Calculated properties

crystal & space group & case & method & volume per atom [A^3/atom] & expt. \\
\hline
CuGaS$_{1.792}$Te$_{0.208}$ & I-42d & substitutionally disordered alloy & r2SCAN+rVV10 & 19 & - \\
Ca3Ge2P4 & P21/c & - & DFT-r2SCAN & 23 & volume = 22.60 Å³/atom (diffraction) \\
monoclinic Sb$_{2}$Te$_{5}$ & C2/m & - & r2SCAN+rVV10 & 39 & - \\
LuV0.25As0.75O4 & I41/amd & random alloy & DFT-r2SCAN & 13 & - \\
Ca3Al2P4 & C2/c & - & DFT-r2SCAN & 22 & - \\
tetragonal ytterbium iron silicide YbFe$_{2}$Si$_{2}$ & I4/mmm & - & DFT-r2SCAN & 15 & - \\
Ta$_{5}$Si$_{0.75}$Ga$_{2.25}$ & I4/mcm & substitutionally disordered alloy & DFT-r2SCAN & 16 & - \\
tetragonal Y-Ir compound Y$_{3}$Ir$_{2}$ & I4/mcm & - & DFT-r2SCAN & 23 & - \\